Computed values

FeAs2 (iron diarsenide) (space group Pnnm) / GGA-PBEsol / lowest optical phonon at the zone centre (negative if imaginary): 129.2 cm⁻¹
NbHfCN (space group P4/mmm), (001) biaxial strain, ε = +1% / GGA-PBE / density of states within about 0.2 eV of the Fermi level: 0.368 states/eV per atom / mean Fermi velocity: 7.712 10⁵ m/s / energy relative to the unstrained cell: 4.445 meV/atom / mean in-plane stress, positive in tension: 6.429 GPa
SbBN2 (space group Cmm2) / rev-vdW-DF2 / density: 5.246 g/cm³ / mean distance to the nearest neighbour: 1.621 Å / lattice constant a: 2.807 Å / lattice constant c: 5.862 Å / mean distance from the Sb site to its 3 nearest neighbours: 2.147 Å
Ge5SiN8 (space group Pm) / HSE06@PBE / theoretical smallest direct gap: 4.006 eV
InGaO3 (space group R32), -2.25% biaxial strain in the (0001) plane / GGA-PBEsol (remark: doubtful) / hole mass (harmonic mean over directions): 2.334 m_e
Fe2Ni (space group I4/mmm), started as I4/mmm / r²SCAN / net moment: 2.08 μB/atom
V6CN5 (space group P2/m) / GFN1-xTB (tight binding) / volume: 8.4 Å³/atom
trigonal tellurium, uniaxially strained by +2.4% along [0001] / r²SCAN / energy relative to the unstrained cell: 2.628 meV/atom / uniaxial stress, positive in tension: 0.999 GPa
AlInZnO4 (space group Imma), +3.38% [100]/[001] shear strain / PBE0@PBE / theoretical smallest direct gap: 4.492 eV
PbTiBr6, sheet, +1.6% uniaxial strain along a shortest lattice vector / DFT-LDA / electron affinity: 5.38 eV
PbBrI (space group R3m), biaxially strained by +2.4% in the (0001) plane, cell otherwise fixed / rev-vdW-DF2 / mean distance to the nearest neighbour: 3.148 Å / shortest distance from Br to its first shell of neighbours: 3.091 Å / longest distance from Br to its first shell of neighbours: 3.091 Å
NaAuTe4 (space group P2/c), P = 2 GPa / r²SCAN / longest distance from Te to its first shell of neighbours: 2.763 Å / change in volume: -8.907 %
orthorhombic MgGeN2 (space group Pna21), -3% biaxial strain in the (001) plane / HSE06@PBE / theoretical smallest direct gap: 4.525 eV; vs observed: MgGeN2 (Pna21): band gap 4.28 eV (film, optical transmittance)
CdSnSe2, free-standing 2D crystal, uniaxial strain εxx = +1.5%, x ∥ shortest lattice vector / GGA-PBE / hole mass (harmonic mean over directions): 0.700 m_e / energy relative to the unstrained cell: 0.788 meV/atom / uniaxial stress, positive in tension: 0.353 N/m
YScO3 (yttrium scandate) (space group P3m1) / PBE0 / theoretical smallest direct gap: 6.371 eV
HfN (hafnium nitride) (space group P6_3/mmc) / GGA-PBE / volume: 11.8 Å³/atom; vs observed: HfN (Fm-3m): volume 11.53 Å³/atom (diffraction)
ZrGeO4 (zirconium germanate) (space group P-4m2) / GGA-PBEsol (remark: doubtful: it includes the strain energy of another functional's geometry) / energy of formation: -2.38 eV/atom
HfVS4 (space group C2/m) / GGA-PBE (remark: doubtful: it includes the strain energy of another functional's geometry) / energy of formation: -1.22 eV/atom
Ti2SnPb3O9 (space group Pmm2) / GGA-PBE / volume: 14.6 Å³/atom
GeBiSbTe4 (space group I-4m2) / DFT-LDA (remark: doubtful: it includes the strain energy of another functional's geometry) / energy of formation: 0.02 eV/atom
WSe2, sheet / rev-vdW-DF2 / theoretical smallest direct gap: 1.596 eV
LiGa (space group Fd-3m) / r²SCAN (remark: doubtful) / density of states within about 0.2 eV of the Fermi level: 0.094 states/eV per atom
NbTaO5 (space group P2_1/m), +1.12% [100]/[010] shear strain / GGA-PBEsol / mean distance to the nearest neighbour: 1.888 Å / shortest distance from Ta to its first shell of neighbours: 1.875 Å / longest distance from Ta to its first shell of neighbours: 2.194 Å
ordered Hf0.25Zr0.75O2 (space group Amm2), uniaxially strained by +1.5% along [010] / GGA-PBE (remark: doubtful) / hole mass (harmonic mean over directions): 1.314 m_e
SiGe7 (space group Pmm2), +2% biaxial strain in the (100) plane, other dimensions held / Tersoff (force field) / energy relative to the unstrained cell: 10.42 meV/atom / mean in-plane stress, positive in tension: 3.588 GPa
Sn2Si3CGe4 (space group R3m), (0001) biaxial strain, ε = +1.5% / GGA-PBE / density of states within about 0.2 eV of the Fermi level: 0.087 states/eV per atom / energy relative to the unstrained cell: 4.700 meV/atom / mean in-plane stress, positive in tension: 2.293 GPa
AlPO4 (aluminum phosphate) (space group I-4) / HSE06@PBE / theoretical smallest direct gap: 7.561 eV
InBiSe3, free-standing 2D crystal / DFT-LDA / lowest optical phonon at the zone centre (negative if imaginary): 36.46 cm⁻¹
ordered Ga0.2Al0.8P0.2As0.8 (space group R3m), (0001) biaxial strain, ε = +2% / r²SCAN / volume: 23.1 Å³/atom
GaAuSe2 (space group I222), in the unit cell of TlGaSe2 / DFT-LDA (remark: doubtful) / density of states within about 0.2 eV of the Fermi level: 0.298 states/eV per atom
Al2InSc3N6 (space group P4mm), biaxially strained by +1.6% in the (001) plane, cell otherwise fixed / PET-MAD-S 1.6 (machine-learned potential) / lowest optical phonon at the zone centre (negative if imaginary): -192.8 cm⁻¹
ordered In0.25Ga0.75P0.5Sb0.5 (space group R3m), in the unit cell of InAl3P2Sb2 / r²SCAN (remark: doubtful) / density of states within about 0.2 eV of the Fermi level: 0.020 states/eV per atom